Within r²SCAN, Sr₂Mn₂OSe₂F₂ (I4/mmm, #139) is found to have a rms displacement along one axis at 0 K (Sr) of 0.043 Å, a rms displacement along one axis at 0 K (Mn) of 0.052 Å, a rms displacement along one axis at 0 K (O) of 0.068 Å, a rms displacement along one axis at 0 K (Se) of 0.044 Å and a rms displacement along one axis at 0 K (F) of 0.063 Å. Within r2SCAN + spin-orbit coupling, ordered Mg₀.₅Cd₀.₅Te₀.₅Se₀.₅ (R3m, #160) is found to have a undoped Seebeck coefficient (900 K) of -360 μV/K. WAl₄ (Cm, #8) (T/K = 300) was studied in r²SCAN, where its frequency below which heat is carried (50%) equals 65 cm-1 and its frequency below which heat is carried (90%) equals 165 cm-1. Within r²SCAN, YRh₃O₆ (Cmmm, #65) (remark: has imaginary modes; may be too low, without LO-TO splitting) is found to have a highest phonon frequency of 721 cm-1. NiSn(PO4)2 (P21/m) was studied in r2SCAN+U (remark: without LO-TO splitting), where its highest zone-center phonon frequency equals 1256 cm⁻¹. Ca₂La₃Sb₃O₁₄ (R3̄m, #166) was studied in r²SCAN, where its volume equals 13.9 Å³ per atom. Within r2SCAN and HSE06, AgBiCu₂F₈ (I422, #97) is found to have an elastic constant (C11) of 99.9 GPa, an elastic constant (C12) of 56.9 GPa, an elastic constant (C13) of 68.6 GPa, an elastic constant (C33) of 150 GPa, an elastic constant (C44) of 14.6 GPa and an elastic constant (C66) of 28.1 GPa. Within r²SCAN, CaMgGe2O6 (C2/c) is found to have a mean phonon frequency (Ca) of 212 cm-1, a mean phonon frequency (Mg) of 323 cm-1, a mean phonon frequency (Ge) of 300 cm-1 and a mean phonon frequency (O) of 471 cm-1. BaP8 (P-1) was studied in r2SCAN + spin-orbit coupling (remark: The undoped crystal's own electrons and holes change the coefficient by 10 μV/K or more up to 10¹⁸ per cm³ at 900 K, and the second set's often at heavier doping and lower temperature too. Those values hang on the gap, and on giving electrons and holes the same relaxation time. r2SCAN usually makes a gap too narrow. HSE06 gives these bands a gap of 1.44 eV), where its undoped carriers of each sign (600 K) equals 7.1e+15 per cm³ and its undoped carriers of each sign (900 K) equals 4e+17 per cm³. barium pyroborate (Ba₂B₂O₅) (P2₁/c, #14) was studied in r²SCAN, where its rms displacement along one axis at 0 K (Ba) equals 0.039 Å, its rms displacement along one axis at 0 K (B) equals 0.056 Å and its rms displacement along one axis at 0 K (O) equals 0.066 Å. MgCd₃Te₄ (P4̄3m, #215) was studied in r2SCAN+rVV10 and r2SCAN, where its strongest infrared line equals 252 cm-1, its strongest infrared line's intensity equals 541 km/mol, its total infrared intensity equals 1222 km/mol and its highest polar longitudinal frequency equals 263 cm-1. Sc₅Ni₄Ga (P4/mmm, #123) was studied in r²SCAN, where its plasma energy equals 5.2 eV, its root mean square Fermi speed equals 0.52 ×10⁶ m/s, its states of both spins at Fermi level equals 0.63 per eV per atom, its electron phonon coupling lambda equals 0.35, its transport electron phonon coupling equals 0.40 and its phonon energy below which half of the transport coupling lies equals 12 meV. Within r²SCAN, SrBiO₂Cl (Cmcm, #63) is found to have a vibrational free energy (50 K) of 42 meV/atom, a vibrational free energy (100 K) of 38 meV/atom, a vibrational free energy (200 K) of 21 meV/atom, a vibrational free energy (298 K) of -6 meV/atom, a vibrational free energy (600 K) of -130 meV/atom and a vibrational free energy (1000 K) of -352 meV/atom. monoclinic copper oxyselenite (T/K = 300) was studied in r²SCAN, where its lattice thermal conductivity equals 3.7 W/(m K), its isotopically pure lattice thermal conductivity equals 3.8 W/(m K), its lattice thermal conductivity in 100 nm grains equals 2.5 W/(m K), its lattice thermal diffusivity equals 1.5 mm²/s, its isochoric heat capacity equals 2.54 MJ/(m³ K) and its heat capacity weighted anharmonic linewidth percent of frequency equals 1.8. CuGa2AsSe2 (I-4m2) was studied in r2SCAN + spin-orbit coupling (remark: The undoped crystal's own electrons and holes change the coefficient by 10 μV/K or more up to 10¹⁸ per cm³ at 300 K, up to 10¹⁹ at 600 K and up to 10²⁰ at 900 K, and the second set's often at heavier doping and lower temperature too. Those values, of which some even have their sign reversed, hang on the gap, and on giving electrons and holes the same relaxation time. r2SCAN usually makes a gap too narrow. HSE06 gives these bands a gap of 0.82 eV), where its undoped Seebeck coefficient with scattering by density of states (300 K) equals -232 μV/K, its undoped Seebeck coefficient with scattering by density of states (600 K) equals -111 μV/K and its undoped Seebeck coefficient with scattering by density of states (900 K) equals -76 μV/K. Measurements on MgMoO4 (C2/m) find a refractive index of 1.83 (powder, at 589 nm, middle principal value, grain immersion in white light). Within HSE06, wolframite-type magnesium molybdate is found to have an electronic permittivity of 4.24, a refractive index of 2.06, a birefringence of 0.231, a reflectance below the gap of 0.120 and an electronic polarisability of 8.10 Å³ per formula unit.